Compound & Space group & System & expt. & Method & Remark & Result \\
\hline
Ti₃VCo₄ & No. 123 & - & - & optPBE-vdW & - & N(E) within ~0.2 eV of E_F 1.007 states/eV per atom; degree of spin polarisation around E_F 43.69 %; max. atomic spin moment m_s 1.104 μ_B \\
Fe₂AlSi & No. 123 & - & - & HSE06 hybrid DFT & - & N(E) within ~0.2 eV of E_F 0.262 states/eV per atom; average band velocity magnitude at E_F 6.258 10⁵ m/s; Voigt–Reuss–Hill shear modulus 160.0 GPa; VRH Young's modulus 392.5 GPa; elastic constant C11 471.7 GPa; elastic constant C12 127.1 GPa \\
TiRh₆Ga & No. 123 & - & - & DFT (PBEsol) & - & N(E) within ~0.2 eV of E_F 0.842 states/eV per atom \\
TaNi₅ & No. 216 & - & - & AM05 & - & N(E) within ~0.2 eV of E_F 0.766 states/eV per atom \\
Y₄Pt₃Ga & No. 25 & -1% (001) biaxial strain & - & DFT (PBEsol) & - & N(E) within ~0.2 eV of E_F 0.698 states/eV per atom; strain energy 1.809 meV per atom; average in-plane stress (tensile positive) -1.311 GPa \\
CaNi2AlGa & I-4m2 & - & - & r2SCAN meta-GGA & - & N(E) within ~0.2 eV of E_F 0.561 states/eV per atom \\
FeCo₃B₄ & No. 6 & - & - & PBEsol+SOC & - & N(E) within ~0.2 eV of E_F 0.556 states/eV per atom; max. atomic spin moment m_s 0.839 μ_B; largest absolute orbital contribution to an atom's magnetic moment 0.006 μ_B \\
WCo₃Si₄ & No. 146 & - & - & LDA (VWN) & - & N(E) within ~0.2 eV of E_F 0.731 states/eV per atom \\
Ni₂AuIn₄ & No. 166 & - & - & r2SCAN meta-GGA & - & N(E) within ~0.2 eV of E_F 0.452 states/eV per atom; Voigt–Reuss–Hill shear modulus 29.95 GPa; VRH Young's modulus 81.07 GPa; Poisson's ratio (Hill) 0.353; longitudinal wave velocity of the polycrystalline aggregate 3.765 km/s; polycrystalline shear wave velocity 1.793 km/s \\
Sc₃VRu₄ & No. 166 & -0.75% (0001) biaxial strain & - & DFT (PBEsol) & - & N(E) within ~0.2 eV of E_F 0.563 states/eV per atom; strain energy 1.568 meV per atom; average in-plane stress (tensile positive) -2.087 GPa \\
CaNiSnGe₂ & No. 107 & - & - & WC & - & N(E) within ~0.2 eV of E_F 0.360 states/eV per atom \\
NiAgCu₂In₂ & No. 156 & - & - & HSEsol & - & N(E) within ~0.2 eV of E_F 0.237 states/eV per atom \\
Rb₂TlAlCl₆ & No. 123 & - & - & DFT (PBEsol) & - & N(E) within ~0.2 eV of E_F 0.108 states/eV per atom \\
NiPtPd₄Au₂ & No. 139 & - & - & DFT (PBEsol) & - & N(E) within ~0.2 eV of E_F 1.422 states/eV per atom; degree of spin polarisation around E_F -33.61 %; max. atomic spin moment m_s 0.764 μ_B \\
ZnFeIr2 & Fm-3m & - & - & HSE06 hybrid DFT & - & N(E) within ~0.2 eV of E_F 0.210 states/eV per atom; degree of spin polarisation around E_F 30.84 %; max. atomic spin moment m_s 3.535 μ_B \\
HfCoNiSi₃ & No. 160 & +1% (0001) biaxial strain & - & HSE06 hybrid DFT & - & N(E) within ~0.2 eV of E_F 0.240 states/eV per atom \\
Zr₂Ti₂C₃ & No. 12 & - & - & DFT-LDA & - & N(E) within ~0.2 eV of E_F 0.457 states/eV per atom \\
ordered Ti₀.₂₅Zr₀.₇₅Co & No. 47 & - & - & vdW-DF3-opt2 & - & N(E) within ~0.2 eV of E_F 1.125 states/eV per atom \\
CoPd & Pmma & -3% biaxial strain in the (001) plane & unstrained Co0.5Pd0.5 (alloy, Fm-3m): ordered moment 1.97 μB (for Co, magnetic diffuse neutron scattering) & vdW-DF & - & N(E) within ~0.2 eV of E_F 1.008 states/eV per atom; average band velocity magnitude at E_F 2.838 10⁵ m/s; degree of spin polarisation around E_F -75.77 %; max. atomic spin moment m_s 1.840 μ_B \\
Sc₂C & No. 164 & -2.25% (0001) biaxial strain, out-of-plane dimension fixed & - & DFT (PBEsol) & - & N(E) within ~0.2 eV of E_F 0.828 states/eV per atom; average band velocity magnitude at E_F 2.188 10⁵ m/s; strain energy 15.42 meV per atom; average in-plane stress (tensile positive) -6.213 GPa \\
YPtAlGe & No. 63 & - & - & BEEF-vdW & - & N(E) within ~0.2 eV of E_F 0.514 states/eV per atom \\
FeCo₃Pd₃ & No. 44 & external pressure of 4 GPa & - & DFT (PBEsol) & - & N(E) within ~0.2 eV of E_F 0.827 states/eV per atom; degree of spin polarisation around E_F -67.22 %; max. atomic spin moment m_s 2.780 μ_B \\
NaLaTa₂O₆ & No. 225 & - & - & optB88-vdW & - & N(E) within ~0.2 eV of E_F 0.297 states/eV per atom \\
V₂FeGaN & No. 123 & - & - & PBEsol+SOC & - & N(E) within ~0.2 eV of E_F 0.860 states/eV per atom; max. atomic spin moment m_s 1.689 μ_B; largest absolute orbital contribution to an atom's magnetic moment 0.069 μ_B \\
Nb₄W₂CoNi & No. 166 & - & - & r2SCAN meta-GGA & doubtful & N(E) within ~0.2 eV of E_F 0.842 states/eV per atom \\
TaNbGaC & Pm & - & - & DFT-LDA & - & N(E) within ~0.2 eV of E_F 0.351 states/eV per atom \\
Y4Al5Zn & Amm2 & - & - & r2SCAN meta-GGA & - & N(E) within ~0.2 eV of E_F 0.719 states/eV per atom \\
PbHgSe₂ & No. 38 & external pressure of 2 GPa & - & HSE06 hybrid DFT & - & N(E) within ~0.2 eV of E_F 0.150 states/eV per atom; average band velocity magnitude at E_F 5.878 10⁵ m/s \\
BaSrRhGe & No. 160 & -3% (0001) biaxial strain & - & optB88-vdW & - & N(E) within ~0.2 eV of E_F 0.980 states/eV per atom \\
Ta₇Mo & No. 123 & +1% (001) biaxial strain & - & optPBE-vdW & - & N(E) within ~0.2 eV of E_F 1.300 states/eV per atom; average in-plane stress (tensile positive) 2.238 GPa \\
Hf₂V₃Co & No. 166 & - & - & WC & - & N(E) within ~0.2 eV of E_F 0.820 states/eV per atom \\
Sc₂Al & No. 194 & -0.5% (101̄0) biaxial strain & - & DFT (PBEsol) & - & N(E) within ~0.2 eV of E_F 1.296 states/eV per atom; strain energy 0.487 meV per atom; average in-plane stress (tensile positive) -0.734 GPa \\